Simulation summary

* alpha-H2Mg (100) in #136, 20.1 Å thick: DFT (PBEsol) distance between the film's outermost nuclei 19.90 Å, shortest distance between two atoms 1.882 Å
* rhombohedral MgPbSSe in #160, P replacing S (P_S), substitution level 1/7: DFT (PBE) lattice constant a 4.033 Å, lattice constant c 20.22 Å, mean distance from the doped site to its 3 nearest neighbours 2.734 Å, change in volume per atom -0.496 %
* rock-salt InN: DFT (r2SCAN) (remark: doubtful: it includes the strain energy of another functional's geometry) formation energy 0.08 eV per atom [experimental value: InN (P63mc): formation enthalpy = -4.8 kcal/mol (298 K)]
* cubic ordered Mg0.25Cd0.75S in #221: DFT (PBE) (remark: doubtful: the gap is so narrow that the bands may be inverted) hole mass (harmonic mean over directions) 0.492 m_e
* triclinic CSi22Sn in #1: DFT (LDA) (remark: doubtful: it relaxed to a cell whose proportions differ from the given one's by over 8%) volume 19.2 Å³ per atom
* monoclinic CaCdH4O4 in #10, 2D sheet, number of layers: 2: PBE+D3(BJ) theoretical smallest direct gap 2.836 eV
* Mg2Sr Laves phase: MACE-MPA-0 (machine-learned potential) volume 31.5 Å³ per atom [experimental value: volume = 31.40 Å³/atom (diffraction)]
* trigonal Ga5InN6 in #156, C replacing N (C_N) (site 2 of 6), 16.7% C-doped: HSE06+D3(BJ) theoretical widest gap near the Fermi level 0.465 eV, theoretical gap between filled and empty levels 0.000 eV
* tetragonal CaISbSr (110) in #123, 6.6 Å thick: HSE06+D4 theoretical smallest direct gap 1.460 eV
* tetragonal AsCu2 (100) in #129, 7.5 Å thick: DFT (r2SCAN) work function 4.94 eV
* trigonal Pb2S3Sn in #164, Bi replacing Pb (Bi_Pb), substitution level 1/8: PET-OMat-S (machine-learned potential) substitution energy 0.80 eV
* orthorhombic CO2 in #46, P replacing O (P_O) (site 2 of 3), 6.25% P-doped: HSE06@PBE theoretical gap between filled and empty levels 2.625 eV, net spin moment of the cell 1 μB, largest spin moment on one atom 0.355 μB
* tetragonal Co4Fe5Ni in #123: EAM (force field) (remark: without LO-TO splitting) highest zone-center phonon frequency 286 cm⁻¹
* CuAu-ordered Ga0.5Al0.5N in #115, neutral Ga vacancy (V_Ga), supercell size: 32 atoms: DFT (PBE) net spin moment of the cell 3.001 μB, largest spin moment on one atom 0.423 μB
* In2Ga2Te3S in R3m: PBE+D3(BJ) mean electron effective mass 1.09 electron masses
* trigonal HfSe6SnZr in #156, As replacing Se (As_Se) (site 1 of 6), substitution level 1/24: PBE+D3(BJ) (remark: doubtful) net spin moment of the cell 0.925 μB
* B2 RuSc (110), 18.2 Å thick: PET-MAD-S 1.6 (machine-learned potential) surface energy 2.14 J/m²
* rhombohedral ordered In0.5Ga0.5P0.5As0.5 (11-20) in #160, 8.3 Å thick: HSE06@PBE theoretical smallest direct gap 1.787 eV
* tetragonal FeNiS2Tl (100) in #119, 5.5 Å thick: DFT (PBE) (remark: not the ground state) density of states within about 0.2 eV of the Fermi level 0.514 states/eV per atom, spin polarisation near the Fermi level -31.12 %, largest spin moment on one atom 0.480 μB
* rhombohedral In3O6Sc in #146, Zn replacing In (Zn_In) (site 3 of 3), substitution level 1/12: DFT (LDA) net spin moment of the cell 0.998 μB, largest spin moment on one atom 0.097 μB
* trigonal ordered In0.5Ga0.5N in #156: HSE06@PBE theoretical widest gap near the Fermi level 1.357 eV, theoretical gap between filled and empty levels 1.357 eV [experimental value: In0.5Ga0.5N (alloy, wurtzite, P63mc): band gap = 1.75 eV (film, 295 K, optical absorption)]
* 6H-CSi, N replacing C (N_C) (site 2 of 3), substitution level 1/24: WC (remark: doubtful) net spin moment of the cell 0.241 μB, largest spin moment on one atom 0.028 μB
* zinc-blende CdO (110), 9.1 Å thick: DFT (PBE) mean distance to the nearest neighbour 2.176 Å, distance between the film's outermost nuclei 7.308 Å, shortest distance between two atoms 2.107 Å
* 6H-SZn in #186: revPBE+D3 volume 19.6 Å³ per atom [experimental value: SZn (4-layer polytype, P63mc): volume = 19.81 Å³/atom (diffraction)]